{"formula": "ordered Ge₀.₁Si₀.₉", "sg": "Cm", "case": "neutral Ge(Si) defect (site 2 of 9), 30-atom simulation cell", "xc": "vdW-DF2", "remark": "doubtful: the k-points may have missed a band edge, or a crossing of bands", "computed largest eigenvalue gap in the neighborhood of the Fermi level [eV]": 0.971, "computed E_LUMO − E_HOMO [eV]": 0.971}
{"formula": "CdY₂P₂Br₂", "sg": "R3m", "xc": "PBE", "computed largest eigenvalue gap in the neighborhood of the Fermi level [eV]": 0.432, "computed E_LUMO − E_HOMO [eV]": 0.432}
{"formula": "Sn₃ZnO₄ (tin zinc oxide)", "sg": "P1̄", "case": "neutral Vac(Sn) defect (site 2 of 3), 32-atom simulation cell", "xc": "HSE06", "computed largest eigenvalue gap in the neighborhood of the Fermi level [eV]": 1.550, "computed E_LUMO − E_HOMO [eV]": 0.069}
{"formula": "ordered WSe₁.₂₅S₀.₇₅", "sg": "Cm", "xc": "HSE03", "computed largest eigenvalue gap in the neighborhood of the Fermi level [eV]": 1.248, "computed E_LUMO − E_HOMO [eV]": 1.248}
{"formula": "ordered Ge₁.₅Si₁.₅N₄", "sg": "R3̄m", "case": "neutral Ge(Si) defect (6-fold site), 28-atom simulation cell", "xc": "r2SCAN", "computed largest eigenvalue gap in the neighborhood of the Fermi level [eV]": 2.295, "computed E_LUMO − E_HOMO [eV]": 2.295}
{"formula": "GeSi₂O₆", "sg": "C2", "case": "neutral Si(Ge) defect, 36-atom simulation cell", "xc": "HSE06@PBE", "computed largest eigenvalue gap in the neighborhood of the Fermi level [eV]": 6.846, "computed E_LUMO − E_HOMO [eV]": 6.846}
{"formula": "Ba₂SrTi₃O₉ (barium strontium titanium oxide)", "sg": "P4mm", "case": "neutral Vac(O) defect (site 6 of 6), 30-atom simulation cell", "xc": "PBE", "computed largest eigenvalue gap in the neighborhood of the Fermi level [eV]": 2.173, "computed E_LUMO − E_HOMO [eV]": 0.000}
{"formula": "BiBa₂SbO₄Cl₂", "sg": "Amm2", "xc": "HSE06", "computed largest eigenvalue gap in the neighborhood of the Fermi level [eV]": 4.022, "computed E_LUMO − E_HOMO [eV]": 4.022}
{"formula": "ordered Ge₂.₅Sn₀.₅N₄", "sg": "Pm", "xc": "r2SCAN", "computed largest eigenvalue gap in the neighborhood of the Fermi level [eV]": 2.056, "computed E_LUMO − E_HOMO [eV]": 2.056}
{"formula": "CdMgSTe", "sg": "P3m1", "case": "at a (0001) biaxial strain of +1%, indices referred to the ordered structure's axes", "xc": "LAK", "computed largest eigenvalue gap in the neighborhood of the Fermi level [eV]": 1.337, "computed E_LUMO − E_HOMO [eV]": 1.337}
{"formula": "B₅P₃As₂", "sg": "Imm2", "xc": "GFN1-xTB (tight binding)", "computed largest eigenvalue gap in the neighborhood of the Fermi level [eV]": 1.713, "computed E_LUMO − E_HOMO [eV]": 1.713}
{"formula": "MgS (magnesium sulfide)", "sg": "P6₃mc", "case": "Br(S) defect (site 4 of 4), substitution level 1/24", "xc": "LDA", "computed largest eigenvalue gap in the neighborhood of the Fermi level [eV]": 2.822, "computed E_LUMO − E_HOMO [eV]": 0.000}
{"formula": "In₂O₃ (indium oxide)", "sg": "R3m", "case": "neutral Vac(O) defect (site 2 of 3), 35-atom simulation cell", "xc": "PBEsol+D3", "computed largest eigenvalue gap in the neighborhood of the Fermi level [eV]": 0.770, "computed E_LUMO − E_HOMO [eV]": 0.770, "experiment": "undoped In2O3 (Ia-3): band gap 2.8 eV (indirect)"}
{"formula": "BN", "sg": "P6̄m2", "case": "Al(B) defect (site 1 of 2), substitution level 1/18", "xc": "HSE06@PBE", "computed largest eigenvalue gap in the neighborhood of the Fermi level [eV]": 4.952, "computed E_LUMO − E_HOMO [eV]": 4.952, "experiment": "undoped BN (P-6m2): optical gap 6.04 eV (deep-UV cryogenic micro-photoluminescence of the exciton)"}
{"formula": "In3GaP2As2", "sg": "Pm", "case": "neutral In-on-Ga antisite, 32-atom cell", "xc": "HSE06", "computed largest eigenvalue gap in the neighborhood of the Fermi level [eV]": 0.879, "computed E_LUMO − E_HOMO [eV]": 0.879}
{"formula": "Ga3Al4P7", "sg": "R3m", "case": "Pb substituting for Ga (site 3 of 3), 1 in 9", "xc": "r2SCAN+rVV10", "computed largest eigenvalue gap in the neighborhood of the Fermi level [eV]": 1.128, "computed E_LUMO − E_HOMO [eV]": 0.000}